Simulation summary

At the DFT-PBEsol level, hexagonal C2N3Nb4V in P-6m2, No. 187 (-2.25% uniaxial strain along [11-20]) shows a lattice parameter c of 14.04 angstrom, a density of 7.850 g/cm³, a mean nearest-neighbor separation of 2.167 angstrom, a distance from carbon to the closest atom in its first coordination shell of 2.117 angstrom, a d_max from C to its first coordination shell of 2.201 angstrom and an average strain perpendicular to the loading direction of 0.546 %. At the DFT-PBE level, stannite Cu2MnS4Sn (+0.75% uniaxial strain along [100]) shows a lattice parameter c of 10.86 angstrom, a density of 4.296 g/cm³, a mean nearest-neighbor separation of 2.350 angstrom, a distance from tin to the closest atom in its first coordination shell of 2.480 angstrom and a d_max from Sn to its first coordination shell of 2.480 angstrom. Measurements on unstrained Cu2MnS4Sn (I-42m) find a = 5.52, c = 10.812 Å (295 K, powder XRD). Measurements on unstrained Cu2MnS4Sn (tetragonal, I-42m) find a density of 4.343 g/cm³ (X-ray density). According to DFT-PBEsol, rhombohedral MnSe in R-3m, No. 166 (+2% biaxial strain in the (11-20) plane) has a lattice parameter c of 9.323 angstrom, a density of 5.845 g/cm³, a mean nearest-neighbor separation of 2.655 angstrom, a distance from manganese to the closest atom in its first coordination shell of 2.655 angstrom, a d_max from Mn to its first coordination shell of 2.700 angstrom and a lattice strain perpendicular to the (11-20) planes of -1.477 %. As measured, unstrained MnSe (cubic, Fm-3m) has a density of 5.45 g/cm³ (298 K). According to DFT-PBE, layered hexagonal AlN in P6_3/mmc, No. 194 (-1.5% biaxial strain in the (10-10) plane) has a lattice parameter c of 4.124 angstrom, a density of 3.475 g/cm³, a mean nearest-neighbor separation of 1.911 angstrom, a distance from nitrogen to the closest atom in its first coordination shell of 1.911 angstrom, a d_max from N to its first coordination shell of 2.062 angstrom and a lattice strain perpendicular to the (10-10) planes of 1.356 %. As measured, unstrained AlN (P63mc) has a density of 3.25 g/cm³ (ceramic). According to DFT-r2SCAN, hexagonal Si3Ti3V2 in P6_3/mcm, No. 193 (+1.5% biaxial strain in the (10-10) plane) has a lattice parameter c of 4.999 angstrom, a density of 4.705 g/cm³, a mean nearest-neighbor separation of 2.535 angstrom, a distance from titanium to the closest atom in its first coordination shell of 2.536 angstrom, a d_max from Ti to its first coordination shell of 3.181 angstrom and a lattice strain perpendicular to the (10-10) planes of -0.978 %. At the DFT-PBEsol level, hexagonal ordered ScGa0.5Al0.5O3 in P-6m2, No. 187 (+1.5% biaxial strain in the (10-10) plane) shows a lattice parameter c of 11.79 angstrom, a density of 4.328 g/cm³, a mean nearest-neighbor separation of 1.948 angstrom, a distance from aluminum to the closest atom in its first coordination shell of 1.873 angstrom, a d_max from Al to its first coordination shell of 1.886 angstrom and a lattice strain perpendicular to the (10-10) planes of -1.381 %. At the rev-vdW-DF2 level, FeNbSe4 in P-6m2 (+0.75% uniaxial strain along [11-20]) shows a lattice parameter c of 12.21 angstrom, a density of 6.318 g/cm³, a mean nearest-neighbor separation of 2.508 angstrom, a distance from iron to the closest atom in its first coordination shell of 2.423 angstrom, a d_max from Fe to its first coordination shell of 2.428 angstrom and an average strain perpendicular to the loading direction of -0.181 %. At the PBE+D3(BJ) level, tetragonal HLiO in P4/nmm, No. 129 (-0.75% uniaxial strain along [100]) shows a lattice parameter c of 4.078 angstrom, a density of 1.597 g/cm³, a mean nearest-neighbor separation of 1.293 angstrom, a distance from hydrogen to the closest atom in its first coordination shell of 0.969 angstrom, a d_max from H to its first coordination shell of 0.969 angstrom and an average strain perpendicular to the loading direction of 0.222 %. When unstrained HLiO (P4/nmm) is measured, the density is 1.46 g/cm³ (293 K). When unstrained HLiO (tetragonal, P4/nmm) is measured, a = 3.56, c = 4.34 Å.